Calculated properties

rSCAN run on Pb7 S2 Se6 Sn1 (space group #6) (remark: doubtful) finished: mh* (harmonic average over directions) = 0.129 m_e
DFT (PBE) run on 6R-CaGe2 (space group R-3m) finished: Hill-averaged shear modulus GH = 31.84 GPa, VRH Young's modulus = 78.71 GPa, elastic stiffness constant C11 = 95.55 GPa, elastic stiffness constant C12 = 31.61 GPa, elastic stiffness constant C13 = 29.67 GPa, elastic stiffness constant C33 = 76.87 GPa
DFT (PBEsol) run on matlockite (PbFCl), biaxial ε∥ = -2.25%, (001) plane finished: energy relative to the unstrained structure = 5.448 meV/atom, mean in-plane stress σ∥ (positive = tensile) = -1.883 GPa
PBE+D3(BJ) run on Mo1 S3 Se1 Sn1 (space group #156) finished: DOS within ~0.4 eV of EF = 0.172 states/eV per atom
PET-OMat-S (machine-learned potential) run on B2 MgLi (space group #221) finished: volume = 20.1 A^3/atom
r2SCAN meta-GGA run on Cu2O (space group Fm-3m) finished: volume = 11.0 A^3/atom; vs lab value: Cu2O (Pn-3m): volume = 12.97 Å³/atom (diffraction)
PET-OMat-S (machine-learned potential) run on VMnZn (space group Ama2) finished: formation enthalpy = 0.09 eV atom⁻¹
DFT (PBEsol) run on Ge2 O6 Sn1 (space group #15), biaxial ε∥ = -0.5%, (001) plane finished: volume = 13.3 A^3/atom
AM05 run on Co1 Fe1 Ni2 (space group #166), biaxial ε∥ = -1.5%, (0001) plane finished: volume = 10.3 A^3/atom
vdW-DF-cx run on WSnSe4 (space group P-6m2) finished: volume = 22.7 A^3/atom
DFT (PBEsol) run on NbMoS4, sheet, +1.5% uniaxial strain in its plane, at right angles to a shortest lattice vector finished: theoretical band gap = 0.00 eV
HSE06 hybrid DFT run on ordered Sn0.75Ge0.25S0.25Se0.5Te0.25, sheet (remark: doubtful) finished: electron affinity = 3.32 eV
r2SCAN+rVV10 run on S1 Se1 V1 (space group #187), +2% (0001) biaxial strain, out-of-plane dimension fixed finished: DOS within ~0.2 eV of EF = 0.201 states/eV per atom, electron spin polarization in an energy window around EF = 9.35 %, largest atomic spin magnetic moment = 1.106 Bohr magnetons
DFT (PBEsol) run on B2 C1 Ta3 (space group #38) finished: formation enthalpy = -0.37 eV atom⁻¹
optB88-vdW run on ordered Hf0.5Ti0.5S2 (space group #164), biaxial ε∥ = -1%, (0001) plane finished: theoretical lowest direct bandgap = 0.519 eV
DFT (PBEsol) run on boron phosphide (space group #194) finished: formation enthalpy = 0.68 eV atom⁻¹; vs lab value: BP (F-43m): formation enthalpy = -115 kJ/mol (give or take 0.024, from β-rhombohedral boron and white phosphorus, at 298 K, by fluorine combustion calorimetry)